First-principles data

Calculations on tetragonal Zn2CdS3 [I-4m2, No. 119] with PET-OMat-S (machine-learned potential) yield a V/N of 22 A^3/atom.
Calculations on Li3In2 [R-3m] with PET-MAD-S 1.6 (machine-learned potential) yield a V/N of 19 A^3/atom. In experiments on Li3In2 (R-3m), the volume is 19.18 Å³/atom (diffraction).
With GFN1-xTB (tight binding), we obtain for trigonal TaSi4C5 [P3m1, No. 156] a V/N of 12 A^3/atom.
With PBE, we obtain for tetragonal Fe4ZrSb2 [P4_2/mnm, No. 136] a V/N of 16 A^3/atom.
With PBE, we obtain for La2PbHfO6 [R-3] (at 8 GPa) a V/N of 15 A^3/atom.
With PBE, we obtain for orthorhombic Al5GaAs6 [Pmm2, No. 25] (biaxial ε_∥ = +3%, (001) plane) a V/N of 24 A^3/atom.
Calculations on simple cubic Bi [Pm-3m, No. 221] with r2SCAN+D4 yield a V/N of 34 A^3/atom. Measurements on Bi (R-3m) find a volume of 35.07 Å³/atom (78 K, diffraction).
With PBEsol, we obtain for tetragonal Sn3Pb3Ca2 [P-4m2, No. 115] a V/N of 27 A^3/atom.
Calculations on Ge5S2Se3 [C2/m] (at 1.5 GPa) with MACE-MPA-0 (machine-learned potential) yield a V/N of 21 A^3/atom.
With SevenNet-l3i5 (machine-learned potential), we obtain for tetragonal HfSiO4 [I-4m2, No. 119] (biaxial ε_∥ = -1.5%, (001) plane) a V/N of 11 A^3/atom. Experimentally, unstrained HfSiO4 (I41/amd) has a volume of 10.73 Å³/atom (diffraction).
Calculations on orthorhombic Ti2NbZrO8 [C222, No. 21] (biaxial ε_∥ = +0.8%, (010) plane) with MACE-MPA-0 (machine-learned potential) yield a V/N of 13 A^3/atom.
With PET-OMAD-S (machine-learned potential), we obtain for rhombohedral SnIn3Au2 [R3m, No. 160] (+1% uniaxial deformation along [1-100]) a V/N of 24 A^3/atom.
With PET-MAD-S 1.6+D3(BJ) (machine-learned potential), we obtain for tetragonal HfSrO3 [P4/mbm, No. 127] a V/N of 14 A^3/atom.
With r2SCAN+D3(BJ), we obtain for Re2SeTe3 [P21/m] a V/N of 24 A^3/atom.
With r2SCAN+rVV10, we obtain for CuTaO3 [Cmcm] (remark: doubtful: it relaxed to a cell whose proportions differ from the given one's by over 8%) a V/N of 15 A^3/atom.
With PBE, we obtain for monoclinic Nb4AsP3 [Cm, No. 8] a V/N of 17 A^3/atom.
With PET-MAD-S 1.6 (machine-learned potential), we obtain for monoclinic IrCS4 [P2_1/c, No. 14] a V/N of 18 A^3/atom.
Calculations on tetragonal Zn4HgS5 [I-4m2, No. 119] with PBE yield a V/N of 21 A^3/atom.
With revTPSS, we obtain for rock-salt TiC [Fm-3m] a V/N of 10 A^3/atom. Measurements on it find a volume of 10.13 Å³/atom (diffraction).
Calculations on trigonal Cu2LiNaTe2 [P-3m1, No. 164] with PBEsol yield a V/N of 20 A^3/atom.
Calculations on trigonal AlInN2 [P3m1, No. 156] (+1.5% uniaxial deformation along [0001]) with PBE yield a V/N of 13 A^3/atom.
Calculations on MnFe2CoNi2 [P2/m] (+1.6% uniaxial strain along [010]) with PBE yield a V/N of 12 A^3/atom.
With r2SCAN, we obtain for monoclinic B6N5As [Cm, No. 8] (under an applied pressure of 8 GPa) a V/N of 7 A^3/atom.
Calculations on SrCdF4 [R-3m] with PET-MAD-S 1.6 (machine-learned potential) yield a V/N of 14 A^3/atom.
With MACE-MPA-0 (machine-learned potential), we obtain for monoclinic NbTaO5 [Pm, No. 6] (+1% uniaxial deformation along [001]) a V/N of 14 A^3/atom.
With AM05, we obtain for PdCoOS [R3m] (+1.2% uniaxial strain along [0001]) a V/N of 13 A^3/atom.
With MACE-MPA-0 (machine-learned potential), we obtain for PbCaTiSnO6 [F-43m] a V/N of 13 A^3/atom.
Calculations on Hg3SeTe2 [P-3m1] with MACE-MPA-0 (machine-learned potential) yield a V/N of 28 A^3/atom.
Calculations on ScInN2 [C2/m] (+0.8% uniaxial strain along [001]) with PBE yield a V/N of 12 A^3/atom.
Calculations on TaRuIrCo [Pmmm] with r2SCAN yield a V/N of 14 A^3/atom.
Calculations on monoclinic Mo2ZrN3 [C2/m, No. 12] with PBE yield a V/N of 11 A^3/atom.
Calculations on tetragonal Zn2HgPSb [P4mm, No. 99] with PET-OMat-S (machine-learned potential) yield a V/N of 25 A^3/atom.